Simulation summary

Sr2Cu (space group Fm-3m)
functional: rev-vdW-DF2
mean Fermi speed: 3.597 10⁵ m/s
modulus of rigidity (Hill average): 4.59 GPa
E_VRH: 12.76 GPa
single-crystal elastic constant C11: 45.81 GPa
single-crystal elastic constant C12: 6.18 GPa
single-crystal elastic constant C44: 0.56 GPa

SnIn2Ag (space group P4mm, no. 99)
functional: LDA
remark: doubtful
mean Fermi speed: 8.324 10⁵ m/s

InAg (space group P4/nmm, no. 129)
functional: LAK
remark: doubtful
mean Fermi speed: 10.80 10⁵ m/s

SrCaAg2 (space group P4/mmm)
functional: HSEsol
remark: doubtful: the k-mesh, or the interpolation on it, may be too coarse
mean Fermi speed: 5.536 10⁵ m/s

InAuSc2 (space group P4/mmm, no. 123)
functional: GGA-PBEsol
remark: doubtful
mean Fermi speed: 3.179 10⁵ m/s

CaRhP (space group P-6m2)
functional: HSE12s
mean Fermi speed: 5.269 10⁵ m/s

BaYAu2 (space group P4/mmm)
functional: AM05
mean Fermi speed: 4.689 10⁵ m/s

CuAg (space group Pm-3m, no. 221)
functional: LAK
remark: doubtful
mean Fermi speed: 10.91 10⁵ m/s

tantalum disulfide (space group R-3m, no. 166), +4.5% shear strain between [11-20] and [1-100]
functional: HSE06+D3(BJ)
mean Fermi speed: 6.737 10⁵ m/s
E_strain: 9.584 meV atom⁻¹
τ_shear: 3.442 GPa

CuPdLa2 (space group Fm-3m, no. 225)
functional: GGA-PBEsol
remark: doubtful
mean Fermi speed: 3.792 10⁵ m/s

PdZr (space group P4/nmm, no. 129), on the lattice of TaPd
functional: MS-B86bl
remark: doubtful
mean Fermi speed: 3.614 10⁵ m/s

V (space group Im-3m), +0.75% uniaxial strain along [111]
functional: GGA-PBEsol
mean Fermi speed: 4.056 10⁵ m/s
direction-averaged Drude plasma frequency: 8.423 eV
Drude ħω_p (ab-plane component): 8.414 eV
c-axis Drude plasma frequency: 8.442 eV
bulk resistivity × MFP, directional mean: 3.369 10⁻¹⁶ Ω m²
(ρλ)_ab: 3.382 10⁻¹⁶ Ω m²
measured: unstrained V (Im-3m): plasma energy = 5.29 eV (from infrared Drude fit, optical), plasma energy = 4.9 eV (295 K, Drude fit), plasma energy = 4.92 eV (from infrared Drude fit, optical)

fcc zinc
functional: optB88-vdW
remark: doubtful
mean Fermi speed: 14.46 10⁵ m/s

PdHf (space group P4/nmm, no. 129)
functional: r²SCAN
remark: doubtful
mean Fermi speed: 2.689 10⁵ m/s

InAu (space group I41/amd, no. 141)
functional: LDA
remark: doubtful
mean Fermi speed: 9.961 10⁵ m/s

Ba2AuCu (space group P4/mmm)
functional: HSE06
remark: doubtful
mean Fermi speed: 4.906 10⁵ m/s

CdPbAs2 (space group P-4m2)
functional: LDA
mean Fermi speed: 4.328 10⁵ m/s

In3Al (space group Cmmm)
functional: GGA-PBEsol
remark: doubtful
mean Fermi speed: 11.97 10⁵ m/s

PbRu (space group Pm-3m, no. 221)
functional: GGA-PBEsol
mean Fermi speed: 5.014 10⁵ m/s

V2MoRu (space group Fm-3m), on the lattice of Nb2MoRu
functional: LDA
remark: doubtful
mean Fermi speed: 2.436 10⁵ m/s

InIr2Zr (space group P4/mmm, no. 123)
functional: vdW-DF2
remark: doubtful
mean Fermi speed: 5.244 10⁵ m/s

Au2Mn (space group I4/mmm, no. 139)
functional: BLYP
remark: doubtful
mean Fermi speed: 7.252 10⁵ m/s

germanium ditelluride (space group P-3m1, no. 164)
functional: HSE06
remark: doubtful
mean Fermi speed: 9.832 10⁵ m/s

ZnNb (space group P21/m, no. 11)
functional: GGA-PBEsol
remark: doubtful
mean Fermi speed: 3.239 10⁵ m/s